DFT results

Crystal; Space group; Functional; Remark; Result; lab value
alpha-cristobalite germanium oxide; -; r²SCAN; -; magnetic moment 0.00 μB/atom; -
hexagonal Li2O2; P63/mmc; r²SCAN; -; bulk modulus 81 GPa; bulk modulus 94.77 GPa (powder, synchrotron XRD in a diamond anvil cell to 57 GPa)
LuNiGe2Si; Cmmm; r²SCAN; -; formation energy -0.56 eV/atom; -
LaInOI2; P4/nmm; rev-vdW-DF2; -; "density 5.64 g/cm³; energy above competing phases 47 meV/atom"; -
YNb6Sn6; P6/mmm; r²SCAN; -; formation energy -0.36 eV/atom; -
MoRe3Al2B4; Amm2; r²SCAN; -; "density 11.71 g/cm³; energy above competing phases 105 meV/atom; cohesive energy 6.35 eV/atom; states at Fermi level 0.23 per eV per atom"; -
LiAuF4; Ibam; r2SCAN+rVV10; -; magnetic moment 0.00 μB/atom; -
LiReO4 (lithium rhenate(VII)); P-42_1m; r²SCAN; -; "hole mass in the heaviest direction 2.96 mₑ; holes' distance to the next band at their edge 0.56 eV; electrons' least distance to the next band, among the states near their edge 0.00 eV; holes' least distance to the next band, among the states near their edge 0.45 eV; distance from the electrons' edge to the other spin's 0.00 eV; distance from the holes' edge to the other spin's 0.00 eV"; -
Na3Tb(BO3)2; P2_12_12_1; r²SCAN; -; volume 12.3 Å³/atom; -
NaYb3N; P6_3/mmc; r2SCAN+rVV10; the magnetic order is undecided; "largest atomic moment 0.12 μB; magnetisation 0.03 T; size of the spin polarisation at Fermi level 49 %; lead of parallel spins over the best other order 3 meV per magnetic atom"; -
BiOF (bismuth oxide fluoride); Pbcm; r2SCAN+D4; -; density 9.30 g/cm³; BiOF (zavaritskite, P4/nmm): density 9.21 g/cm³ (from X-ray cell)
Li3Pb7; P6_3mc; r²SCAN; -; "density 9.10 g/cm³; energy above competing phases 52 meV/atom; cohesive energy 2.59 eV/atom; states at Fermi level 0.45 per eV per atom"; -
Sr3ZrBi5; P63/mcm; r2SCAN+rVV10; -; formation energy -0.77 eV/atom; -
LiBaP; P6_3/mmc; a calculation of effective masses (r2SCAN on HSE06's structure, without spin-orbit coupling); -; "mean hole mass 0.61 mₑ; density-of-states mass of the electrons 1.29 mₑ; electron mass in the lightest direction 0.40 mₑ; electron mass in the heaviest direction 0.63 mₑ; electrons' distance to the next band at their edge 0.32 eV; density-of-states mass of the holes 0.87 mₑ"; -
SiO2 (silicon dioxide); I-42d; r2SCAN, of the electrons alone, at long wavelengths; -; "birefringence 0.005; refractive index 1.481"; "SiO2 (quartz (amethyst), P3121): size of the birefringence 0.009 (single crystal); SiO2 (quartz, P3121): refractive index 1.542 (red light)"
HgSiF6 (mercuric fluorosilicate); R-3m; r²SCAN; -; magnetic moment 0.00 μB/atom; -